La3CuO6 [P2/m] was studied in r²SCAN+U+rVV10, where its density ρ equals 6.51 g cm⁻³ and its decomposition energy (negative if stable) equals 10 meV atom⁻¹.
Within Boltzmann equation in r²SCAN+U, BaCu2O4 [P4/mnc] (temperature: 300) is found to have an average lattice thermal conductivity at 300 K from the Boltzmann transport equation with r2SCAN+U of 11.29 W m-1 K-1, a smallest eigenvalue of the κ_lat tensor (r2SCAN+U, T = 300 K) of 3.23 W m-1 K-1, a κ_L,max/κ_L,min (r2SCAN+U, 300 K) of 8.5, a mean fractional phonon linewidth ⟨Γ/ω⟩ at T = 300 K from r²SCAN+U of 2.3 % and a relative contribution of phonon coherences to the lattice thermal conductivity at 300 K (BTE, r2SCAN+U) of 5.05 %.
Ba9Sn5Br16 [R-3m] was studied in r2SCAN, where its formation energy from the elements equals -2.08 eV per atom.
La2SiO5 [P21/c] was studied in PBEsol, where its magnetization M equals 0.00 μB/atom.
Within HSE06, Be2PdSe3 [P42/mmc] is found to have a theoretical band gap E_g of 1.78 eV.
Within r2SCAN, NiMoN2 [P63/mmc] is found to have a decomposition energy (negative if stable) of 59 meV atom⁻¹ and a cohesive energy of 5.24 eV per atom.
Within r2SCAN, orthorhombic In2W3O12 is found to have a density ρ of 5.08 g cm⁻³, a decomposition energy (negative if stable) of 9 meV atom⁻¹ and a cohesive energy of 5.86 eV per atom.
Within r2SCAN, Mn8GeSbTe4 [Cmmm] is found to have a maximum on-site magnetic moment of 4.06 μB, a magnetisation μ_0M of 0.00 T, a magnitude of the spin polarization at the Fermi level of 0.00 % and an energy of the lowest non-ferromagnetic order relative to the ferromagnetic state of -277 meV per magnetic atom.
The (01-18) surface of La4PtCTe2 [R-3m] was studied in r2SCAN, where its work function φ equals 3.12 eV.
ErBiV2W2O12 [P21] (temperature: 300) was studied in r²SCAN+U (remark: without scattering by spins), where its largest eigenvalue of κ_lat (r2SCAN+U, phonon BTE, T = 300 K) equals 4.21 W m-1 K-1, its κ_l,avg (300 K, isotopically pure, BTE, r²SCAN+U) equals 3.34 W m-1 K-1, its κ_L along a at 300 K (BTE, r2SCAN+U) equals 3.15 W m-1 K-1, its b-axis lattice thermal conductivity κ_l at T = 300 K from Boltzmann transport theory at the r²SCAN+U level equals 4.21 W m-1 K-1 and its c-axis lattice thermal conductivity at 300 K from the Boltzmann transport equation with r2SCAN+U equals 2.64 W m-1 K-1.
CaCu2O3 [Pmmn] was studied in r²SCAN+U+rVV10 (remark: without LO-TO splitting), where its highest phonon wavenumber at q = 0 (without LO–TO splitting) equals 644 cm-1.
Within r2SCAN, CdZn2S3 [Cc] is found to have a rigidity modulus of 28 GPa and a Young's modulus E of 74 GPa.
Within r2SCAN, PtBeSi [Pnma] is found to have a formation energy from the elements of -0.42 eV per atom.
Within r²SCAN+rVV10, ZnSnN2 [P-4m2] is found to have a rigidity modulus of 71 GPa and a Young's modulus E of 184 GPa.
Within r²SCAN+rVV10, a (201) slab of Cs2GeCl2F2 [Pnma] (remark: perhaps lowered by a distortion) is found to have a γ_surf of 0.16 J/m².
TeSeO4 [P42/m] was studied in r²SCAN+rVV10, where its volume per atom equals 15.1 Å³ per atom. In the lab, TeSeO4 (P1) shows a volume of 15.14 Å³/atom (diffraction).
RbBaSb [P63/mmc] was studied in HSE06, where its theoretical band gap E_g equals 0.90 eV.
TlBiSe2 [R-3m] was studied in HSEsol, where its volume per atom equals 29.0 Å³ per atom.
Within PBEsol, Nb3Tc2Ru2Zn2 [I4/mmm] is found to have a bulk modulus K of 222 GPa.
A (230) slab of TlGeTe2 [Pbam] was studied in r²SCAN+rVV10 (remark: may be polar), where its γ_surf equals 0.26 J/m².
Within Boltzmann equation in r²SCAN+U, with Ca's mass set to 232, CaThV2O8 [I-4] (temperature: 300, mass of: Ca, mass: 232.0) is found to have a r2SCAN+U Boltzmann-transport lattice thermal conductivity κ_lat at 300 K, averaged over x, y and z, with the mass of one element artificially changed of 2.44 W m-1 K-1, a largest principal value of the r2SCAN+U BTE lattice thermal conductivity tensor at 300 K after mass substitution on one element of 2.61 W m-1 K-1, a smallest principal value of the lattice thermal conductivity tensor at 300 K from the Boltzmann transport equation with r²SCAN+U and a modified mass for one element of 2.11 W m-1 K-1, a max/min anisotropy of κ_lat at 300 K from the r2SCAN+U phonon BTE with mass substitution on one element of 1.23, a r2SCAN+U BTE mean phonon thermal conductivity κ_ph at 300 K with no isotope disorder and the mass of one element substituted of 2.45 W m-1 K-1 and an average phonon linewidth-to-frequency ratio at 300 K from the r2SCAN+U Boltzmann transport equation with the mass of one element modified of 2.26 %.
Within DD-r²SCANH with spin-orbit coupling, AgGaSiTe4 [I-4] is found to have a theoretical band gap E_g of 1.85 eV.
Within r2SCAN, a (110) slab of ThPtSi3 [I4mm] is found to have a work function φ of 4.30 eV.
Within r²SCAN+rVV10, PdPtSe2 [Pmmm] is found to have a magnetization M of 0.00 μB/atom.